Calculated properties

InAlP2 in #115, +1.6% uniaxial strain along [001] | GFN1-xTB (tight binding) | average volume per atom 23.9 Å³/atom
Cu2Sb2Se5 in #164 | PBE+D3(BJ) | average volume per atom 21.3 Å³/atom
GaAlO3 in R3m | SCAN | average volume per atom 9.5 Å³/atom
Pb3Si5 in #25 | GGA-PBEsol | average volume per atom 26.6 Å³/atom
orthorhombic tridymite (SiO2) in #20, +2.4% biaxial strain in the (001) plane | PET-MAD-S 1.6 (machine-learned potential) | average volume per atom 15.6 Å³/atom [experimental value: unstrained SiO2 (C2221): volume 15.08 Å³/atom (diffraction)]
TaV2NbSi4 in Pmmm | PET-MAD-S 1.6 (machine-learned potential) | average volume per atom 14.3 Å³/atom
KInTi2O6 in #121, at 4 GPa | PET-OMat-S (machine-learned potential) | average volume per atom 11.4 Å³/atom
Ag2PbGeS4 in #42 | PET-MAD-S 1.6 (machine-learned potential) | average volume per atom 24.1 Å³/atom
MgCdHg2Te4 in #25, +1.5% uniaxial strain along [001] | GGA-PBE | average volume per atom 36.2 Å³/atom
CuAsF4 in Cmmm, at 12 GPa | LDA | average volume per atom 11.5 Å³/atom
Co3Pt2Ni3 in P-4m2 | EAM (force field) | average volume per atom 11.6 Å³/atom
SnReS3Se in P3m1, +2.4% uniaxial strain along [0001] | PBE+D3(BJ) | average volume per atom 20.6 Å³/atom
Pt4S3Se3Te2 in #6, +3% uniaxial strain along [100] | PBE+D3(BJ) | average volume per atom 20.4 Å³/atom
ScCu2InO4 in #12 | LDA | average volume per atom 12.9 Å³/atom
GeSiO4 in #65, at 6 GPa | GGA-PBE | average volume per atom 8.7 Å³/atom
YPt2SnP in #129 | SevenNet-0 (machine-learned potential) | average volume per atom 20.1 Å³/atom